Calculated properties

1. ZnAs2 (zinc diarsenide) (I4_122), neutral H at an interstitial site (H_i), 24 atoms/cell: r²SCAN theoretical width of the largest electronic gap close to EF 0.654 eV, theoretical highest occupied to lowest unoccupied eigenvalue gap 0.000 eV [observed: undoped ZnAs2 (monoclinic, P21/c): band gap 1.05 eV (exciton optical spectroscopy)]
2. barium hafnium molybdenum oxide (Ba3Hf2MoO9) (P-3m1): HSE06 highest spin moment of any atom 1.606 Bohr magnetons
3. La3RuTe (C2/m), Br substituting for Te, 1 in 6: r²SCAN (remark: doubtful: the cells may differ in a second way, such as a distortion that only some of them made, so their differences needn't come from the stated change) average DOS within approximately ±0.4 eV of the Fermi level 0.692 states/eV per atom
4. Pt (Fm-3m), (311) surface, 3.5 Å film: GGA-PBEsol average DOS within approximately ±0.2 eV of the Fermi level 1.817 states/eV per atom
5. silver palladium gold oxide (AgPd2AuO4) (P2/m), substitutional S impurity at the O site (S_O) (3-fold site), 1 out of 12: GGA-PBEsol (remark: doubtful: it relaxed to a cell whose proportions differ from the given one's by over 8%) substitution energy 0.5 eV
6. cesium gold bromide (Cs2AuBr7) (I4/mmm): BLYP (remark: doubtful: it includes the strain energy of another functional's geometry) ΔHf -1.0 eV atom⁻¹
7. thallium tin sulfide (Tl2Sn2S3) (C2/c), substitutional In impurity at the Sn site (In_Sn), 1 out of 8: GGA-PBEsol substitution energy 0.6 eV
8. Nb-Cr-Mn compound Nb5CrMn4 (P4/mmm), (110) slab, 8.6 Å thick: HSEsol theoretical band gap 0.0 eV
9. barium scandium zirconium oxide (BaSc2ZrO6) (Pmn2_1), substitutional Y impurity at the Ba site (Y_Ba), 1 out of 4: GGA-PBEsol total magnetic moment per cell 1 Bohr magnetons, highest spin moment of any atom 0.180 Bohr magnetons
10. bismuth indium sulfide (Bi3InS6) (Cm), substitutional Si impurity at the Bi site (Si_Bi) (site 3 of 3), 1 out of 9: r²SCAN+rVV10 substitution energy 0.9 eV
11. Pd-Au-Ag compound PdAu4Ag4 (I4/mmm), substitutional Li impurity at the Ag site (Li_Ag), 1 out of 12: HSE06 average DOS within approximately ±0.4 eV of the Fermi level 0.186 states/eV per atom
12. barium palladium germanide (BaPdGe2) (R-3m): WC average DOS within approximately ±0.2 eV of the Fermi level 0.357 states/eV per atom, mean Fermi speed 5.707 10⁵ m/s
13. Zr-Ni-Al compound ZrNiAl (P-62m), (10-10) slab, 5.9 Å thick: PET-OMat-S (machine-learned potential) surface energy 2.0 J/m²
14. Zn2SnGeN4 (Pc): HSE06 (remark: doubtful: it includes the strain energy of another functional's geometry) mixing energy relative to ZnGeN2 and ZnSnN2 in the Pna21 structure 4.410 meV/atom
15. CdO (cadmium monoxide) (Pm-3n), (111) slab, 5.4 Å thick: BLYP surface energy 0.6 J/m² [observed: CdO (Fm-3m): mean surface energy 0.5 J/m² (rough surface enthalpy from heat of dissolution of powder, heat of solution calorimetry)]
16. Ta-Zn compound TaZn3 (P6_3/mmc), (0001) slab, 11.1 Å thick: HSE06 theoretical band gap 0.0 eV
17. Ti2NbRuAl4 (Pmmm): r²SCAN-L average DOS within approximately ±0.4 eV of the Fermi level 0.643 states/eV per atom
18. YInO3 (P63cm), Ru substituting for In, 1 in 6: r²SCAN theoretical highest occupied to lowest unoccupied eigenvalue gap 0.321 eV
19. Cr4AlB6 MAB phase, substitutional Ge impurity at the Al site (Ge_Al), 1 out of 4: r²SCAN+rVV10 average DOS within approximately ±0.4 eV of the Fermi level 0.458 states/eV per atom
20. Sr-Sn compound SrSn5 (Immm), (010) slab, 10.4 Å thick: GGA-PBEsol surface energy 0.7 J/m²
21. Ni-Au-Cu compound NiAu4Cu2 (I4/mmm): GGA-PBEsol elastic modulus C33 166.8 GPa, elastic modulus C44 76.79 GPa, νH 0.355
22. La3Co2Sn7 (P2/m), Pt substituting for Co, 1 in 4: vdW-DF-cx average DOS within approximately ±0.4 eV of the Fermi level 0.590 states/eV per atom
23. SrBiVO5 (P-1): GGA-PBEsol ΔHf -2.3 eV atom⁻¹
24. Pt2SSe3 (Pm), sheet, 1 layer: HSE06+D3 energy of cleavage 0.3 J/m²
25. lanthanum zirconium telluride (LaZrTe3) (C2/m): r²SCAN average DOS within approximately ±0.4 eV of the Fermi level 0.524 states/eV per atom
26. Li-Zr-Rh-Sn compound LiZrRhSn (F-43m): r²SCAN ΔHf -0.8 eV atom⁻¹
27. Fe-Co-Ni compound Fe3Co2Ni7 (C2), (001) slab, 12.1 Å thick: GGA-PBEsol average DOS within approximately ±0.2 eV of the Fermi level 0.892 states/eV per atom, highest spin moment of any atom 2.823 Bohr magnetons
28. Nb3Cr3C (Fd-3m), Ti substituting for Nb, 1 in 12: r²SCAN substitution energy -0.2 eV
29. Nb-Co compound Nb3Co (Pm-3n), neutral Co antisite on the Nb site (Co_Nb), 32 atoms/cell: HSE06 average DOS within approximately ±0.4 eV of the Fermi level 0.605 states/eV per atom
30. Fe2Ni12AlGa (I4/mmm): MACE-MPA-0 (machine-learned potential) ΔHf -0.2 eV atom⁻¹
31. TiAs2-type hafnium diantimonide (010) surface, 3.7 Å thick: rev-vdW-DF2 (remark: doubtful) average DOS within approximately ±0.2 eV of the Fermi level 1.001 states/eV per atom
32. V-Cr compound V3Cr (Immm), (010) slab, 6.2 Å thick: vdW-DF-cx (remark: doubtful: it includes the strain energy of another functional's geometry) surface energy 3.3 J/m²